First-principles data

formula, symmetry, case, theory, remark, top optical phonon [cm⁻¹], measured
anatase hafnium oxide, -, -, DFT-PBEsol, without LO-TO splitting, 659, HfO2 (P21/c): highest zone-centre phonon 773 cm⁻¹ (Raman scattering)
Bh CoPt, No. 187, -, PET-OMat-S (machine-learned potential), without LO-TO splitting, 236, -
HfCu2Al, No. 99, -, DFT-PBE, without LO-TO splitting, 281, -
CaB2CrO6, No. 148, -, PET-OMat-S (machine-learned potential), without LO-TO splitting, 1154, -
Sn2GeSi7, No. 44, -, PET-MAD-S 1.6 (machine-learned potential), without LO-TO splitting, 480, -
BaSrTiSnO6, No. 47, at 7.5 GPa, DFT-PBE, without LO-TO splitting, 782, -
FeSiAs, No. 216, -, MACE-MPA-0 (machine-learned potential), without LO-TO splitting, 191, -
vacancy-ordered double perovskite cesium hexachlorotitanate, -, at 4.5 GPa, DFT-PBEsol, without LO-TO splitting, 344, -